Computed values

Crystal	Space group	Case	Functional	Remark	Result	experiment
LaPtAs	P63/mmc	neutral La vacancy	r2SCAN	-	ΔM_tot per vacancy 0.00 μ_B	-
PbTa₂N₂Cl₆	C2/m	-	r²SCAN+rVV10	-	E_f -1.48 eV per atom	-
AlVO4	C2/m	-	r²SCAN+rVV10	-	ρ 3.73 g/cc; energy relative to the most stable decomposition products -32 meV atom⁻¹; cohesion energy 6.23 eV per atom	-
Y4O3N2	Cmcm	-	HSE06	-	computed direct band gap 2.63 eV; computed band gap including spin-orbit coupling 2.23 eV	-
SrCa₂O₃	P3̄m1	-	r²SCAN, of the electrons alone, at long wavelengths	-	index of refraction (n) 1.881; n_max − n_min 0.001	-
Hf₅Ti₁₁O₃₂	I4̄m2	-	HSE06	-	computed direct band gap 3.81 eV	-
Ag9Sb8O24	Pm	-	r2SCAN	-	computed E_gap 0.00 eV	-
Ti₂WC₂N	P6₃/mmc	-	r2SCAN	-	atomic volume 9.9 A^3/atom	-
Cs₂GaAlTe₄	I4̄2m	-	G₀W₀@r²SCAN	-	computed G₀W₀ quasiparticle band gap 2.74 eV	-
Bh CoPt	P6̄m2	-	r2SCAN	-	E_f -0.05 eV per atom	CoPt (P4/mmm): formation enthalpy -26.8 kJ/mol (ordered)
Hf2N2Te	Immm	-	r2SCAN	-	B_0 124 GPa	-
RbSr₅Cr₈P₈	P4/mmm	-	r²SCAN+rVV10	-	density of states at the Fermi level 0.45 per eV per atom	-
RaH₂	Fm3̄m	-	HSE06 with spin-orbit coupling where it matters, averaged at 300 K, over all directions	-	HSE06 mean hole effective mass m_h* 0.56 m₀	-
manganese disilicide	Cmce	-	r2SCAN	-	G-modulus 111 GPa; E 266 GPa	-
germanium(IV) oxide	P2/m	-	r2SCAN	-	B_0 204 GPa	GeO2 (rutile structure, P42/mnm): bulk modulus 257.6 GPa (298 K, adiabatic)
α-dilithium oxide	-	-	HSEsol	-	atomic volume 7.8 A^3/atom	volume 8.18 Å³/atom (diffraction)
DyY₃S₆	P2₁/m	-	the study of doping limits (r²SCAN+rVV10, against HSE06's band edges)	-	E_C − E_F at the n-type doping limit -1.53 eV; E_pin(p-type) − E_VBM 0.07 eV	-
VRe₄B₃	I4/mcm	(112) slab	r2SCAN	-	surface energy σ 2.74 J/m²	-
Cd₅Fe₆O₁₄	Cmc2₁	-	r2SCAN	-	computed E_gap 1.50 eV	-
RuPdZn₆	Fm3̄m	-	r2SCAN	-	atomic volume 13.6 A^3/atom	-
VW4Bi	P4/nmm	-	r2SCAN	the magnetic order is undecided	site magnetic moment (max.) 1.38 μ_B; saturation magnetisation μ_0M_s 0.15 T; spin polarization ratio at the Fermi energy (absolute value) 29 %; energy change from FM to the most stable non-FM ordering 1 meV per magnetic atom	-
Co₂Al₅	P6₃/mmc	-	r2SCAN	-	E_f -0.41 eV per atom	formation enthalpy -294 kJ/mol, or -0.435 eV/atom (ε)
LaNiGa	P4/nmm	-	PBEsol	-	magnetic moment 0.00 μB per atom	-
FeCoAl₂	I4/mmm	(114) slab	r2SCAN	-	work function Φ 4.28 eV	-